Calculated properties

Crystal & Space group & System & experimental value & Theory & Remark & Result \\
\hline
MgSiN₂ & No. 156 & - & MgSiN2 (Pna21): shear modulus 113 GPa (powder), Young's modulus 281 GPa (powder) & PET-OMAD-S (machine-learned potential) & - & VRH shear modulus G 85.71 GPa; Young's modulus E in the Hill approximation 217.6 GPa; elastic tensor component C11 296.9 GPa; elastic tensor component C12 112.1 GPa; elastic tensor component C13 69.21 GPa; elastic tensor component C33 320.8 GPa \\
LuScPt2Bi2 & R3m & (11-20) surface, 7.0 Å film & - & r2SCAN & doubtful & vacuum work function 3.96 eV \\
B-type Sc₂O₃ & - & neutral native oxygen interstitial (Oᵢ), 30-atom cell, O-rich & - & r2SCAN & doubtful: it includes the strain energy of another functional's geometry & E_form 1.32 eV \\
MgCd2ZnS4 & P3m1 & neutral S vacancy (next to 3 Cd and 1 Zn), 32-atom cell & - & r2SCAN & - & theoretical widest gap in the density of states around E_F 1.807 eV; theoretical HOMO-LUMO gap 1.807 eV \\
GaInAsBi & No. 156 & - & - & LDA & - & theoretical E_gap 0.00 eV \\
rhombohedral CrCl₃ & No. 148 & two-dimensional structure, 2 layers & CrCl3 (2D monolayer of edge-sharing CrCl6 octahedra, R-3): band gap 2.68 eV (monolayer, film, 4.3 K, scanning tunnelling spectroscopy) & vdW-DF-cx & - & theoretical E_gap 1.67 eV \\
Hf & No. 63 & zirconium substitutional (ZrHf), under +0.75% of biaxial strain in the (10-10) plane, 3.12% Zr & - & PBEsol & - & lattice constant a 3.180 Å; cell parameter along the b axis 5.441 Å; c-axis length 5.027 Å; average distance from the dopant site to its 12 nearest neighbors 3.143 Å; relative change in volume per atom 0.035 % \\
Pd₂CoFe & No. 47 & - & - & PET-OMat-S (machine-learned potential) & - & VRH shear modulus G 74.65 GPa; Young's modulus E in the Hill approximation 192.1 GPa; Poisson's ratio from the Hill-averaged bulk and shear moduli 0.286; v_L (polycrystal) 4.987 km s⁻¹; transverse acoustic velocity v_T in polycrystalline form 2.728 km s⁻¹; Debye temperature Θ_D from the average sound velocity 379.8 K \\
alpha-cristobalite-like CO2 & P41212 & - & CO2 (Pa-3): volume 14.82 Å³/atom (150 K, diffraction) & MACE-MPA-0 (machine-learned potential) & - & cell volume per atom 8.0 Å³/atom \\
Ge₂SSe & - & neutral selenium vacancy (VSe) in a sheet, 32-atom cell & - & HSE06 & - & valence band maximum below the vacuum level 4.97 eV \\
NiMnCl₄ & No. 65 & gallium atom occupying a nickel lattice site (GaNi), 1 in 4 & - & PBE & - & lattice constant a 8.412 Å; cell parameter along the b axis 8.523 Å; c-axis length 3.600 Å; average distance from the dopant site to its 6 nearest neighbors 2.445 Å; relative change in volume per atom 3.712 % \\
Al₂PAs & No. 160 & neutral aluminum vacancy (VAl) (next to 1 As and 3 P), 28-atom cell, from the pure elements & - & PET-OMat-S (machine-learned potential) & - & E_form 4.89 eV \\
ZnCdCl₂Br₂ & No. 8 & two-dimensional structure, 2 layers & - & PBE+rVV10L & - & valence band maximum below the vacuum level 7.18 eV \\
Co₁₂NbTaTi₂ & No. 139 & - & - & PBE & - & DOS near E_F (about ±0.4 eV) 1.050 states/eV per atom; spin polarization near the Fermi level -54.86 %; max. atomic spin moment m_s 1.069 μ_B; excess enthalpy over a mechanical mixture of P4/mmm TiNbCo₆ and P4/mmm TiTaCo₆ 0.068 meV/atom \\
hcp Al & No. 194 & (101̄0) facet, 4.9 Å film & bulk Al (phase not stated): band gap 0 eV (a metal, no gap) & MS2 & - & theoretical E_gap 0.00 eV \\
In₃Ag₂ & No. 164 & - & - & LDA & - & DOS near E_F (about ±0.2 eV) 0.394 states/eV per atom \\
AlScN₂ & No. 123 & - & - & PBEsol & - & frequency of the highest optical mode at Γ in the computed cell 632.6 cm^-1 \\
PbGeCSi & P3m1 & (11-20) surface, 5.7 Å film & - & PET-OMat-S (machine-learned potential) & - & γ_surf 0.76 J m-2 \\
HfSi5N8 & I-4 & neutral N vacancy (next to 2 Si), 28-atom cell & - & HSE06@PBE & - & theoretical widest gap in the density of states around E_F 1.282 eV; theoretical HOMO-LUMO gap 0.894 eV; total spin magnetic moment of the cell 1 μ_B; max. atomic spin moment m_s 0.124 μ_B \\
β-ZrNCl & - & neutral oxygen at an interstitial site (Oᵢ), 24-atom cell, from the pure elements & - & LDA & doubtful: it includes the strain energy of another functional's geometry & E_form 0.19 eV \\
SnGeSe4 & P2/m & sheet, 2 layers & - & rev-vdW-DF2 & - & DOS near E_F (about ±0.2 eV) 0.212 states/eV per atom \\
orthorhombic V₂O₅ & No. 59 & (010) facet, 17.5 Å film & bulk V2O5 (orthorhombic layered (Pmmn)): optical gap 2.38 eV (optical reflectance) & PBEsol & doubtful & theoretical E_gap 1.03 eV \\
CuAu-ordered Ga₂AsP & - & - & - & PBE & - & cell volume per atom 22.2 Å³/atom \\
face-centered cubic Ti & - & (001) facet, 4.1 Å film & Ti (phase not stated): mean surface energy 1.69 J/m² (at melting point) & PBE & doubtful: it includes the strain energy of another functional's geometry & γ_surf 1.43 J m-2 \\
WPtTe4 & P21/m & - & - & PBE & doubtful: it includes the strain energy of another functional's geometry & formation energy per atom -0.08 eV/atom \\
rocksalt ScN & - & (110) facet, 6.3 Å film & - & RPBE & - & valence band maximum below the vacuum level 2.91 eV \\
SnSi₅ & No. 10 & - & - & GFN1-xTB (tight binding) & - & transverse acoustic velocity v_T in polycrystalline form 3.527 km s⁻¹; Debye temperature Θ_D from the average sound velocity 409.9 K \\
MgSiO3 & C2/m & (100) surface, 10.3 Å film & bulk MgSiO3 (enstatite, Pbca): band gap 8.8 eV (300 K, normal-incidence specular reflectance) & PBEsol & - & theoretical direct band gap 3.200 eV \\
TaTiC & No. 160 & (112̄0) facet, 4.6 Å film & - & PBE & - & DOS near E_F (about ±0.2 eV) 0.981 states/eV per atom \\
Hf₃P₂SeS₂ & No. 38 & - & - & PET-OMat-S (machine-learned potential) & - & cell volume per atom 20.0 Å³/atom \\
In₆Te₇Se & No. 12 & close pair & - & r²SCAN+D3(BJ) & - & d_min(Se–Se) 4.208 Å \\
ZnMgO₂ & No. 166 & neutral magnesium vacancy (VMg), 32-atom cell & - & LDA & doubtful: the moment doesn't fit the electron count, so bands are partly filled on this k-mesh & total spin magnetic moment of the cell 1.354 μ_B; max. atomic spin moment m_s 0.136 μ_B \\